With LDA, we obtain for 2H beta-gallium selenide (under +1.12% shear between [1-100] and [0001]) a harmonic average of the effective mass of holes over crystal directions of 0.195 mₑ, a strain energy Es of 0.086 meV/atom and a tangential stress of 0.107 GPa. Experimentally, unstrained GaSe (hexagonal, P63/mmc) has a hole mass of 0.2 m_e (along c).

Calculations on As2 Ga4 P1 Sb1 [Amm2] with GFN1-xTB (tight binding) yield a G_VRH of 28.83 GPa, a Young's modulus (Voigt–Reuss–Hill average) of 74.37 GPa, a polycrystalline Poisson's ratio ν (Hill average) of 0.290, a Vickers hardness (empirical model) of 4.354 GPa, a polycrystalline P-wave velocity of 4.474 km s⁻¹ and a transverse acoustic velocity vT in polycrystalline form of 2.434 km s⁻¹.

With GW (G₀W₀@PBE), we obtain for hafnium titanate (HfTiO4) [P-4m2] (keeping the HfZrO4 lattice) a calculated E_gap of 3.40 eV. Experiment gives HfTiO4 (orthorhombic, Pbcn) an optical gap of 3.42 eV (nanostructure, nanocrystalline sputtered film, allowed indirect transition, optical transmission).

With PBE+D3(BJ), we obtain for As1 In4 P3 [Cm] ((010) biaxial strain, ε = -0.5%) a calculated smallest direct gap of 0.381 eV.

Calculations on La4 N2 S3 [Pnnm] with GGA-PBE yield a cell length a of 6.798 Å, a cell parameter along the b axis of 15.58 Å, a c-axis lattice parameter of 4.079 Å, a D_calc of 5.225 g cm⁻³ and a ⟨dNN⟩ of 2.574 Å. In the lab, it shows a = 6.42, b = 15.814, c = 4.099 Å (single crystal, single-crystal X-ray diffraction, on the paper's own axes).

Calculations on Bi1 P1 Zn3 [Pmm2] ((001) biaxial strain, ε = +1.6%) with GGA-PBEsol yield a cell volume per atom of 21.8 Å3/atom.

Calculations on delafossite ScCuO2 [R-3m] (under +2.25% shear between [11-20] and [1-100]) with GGA-PBEsol (remark: doubtful) yield a CBM effective mass of 0.65 mₑ.

With GGA-PBEsol, we obtain for Mo2 S3 Se5 W2 [P3m1] (remark: doubtful: it includes the strain energy of another functional's geometry) a ΔEf of -0.73 eV atom⁻¹.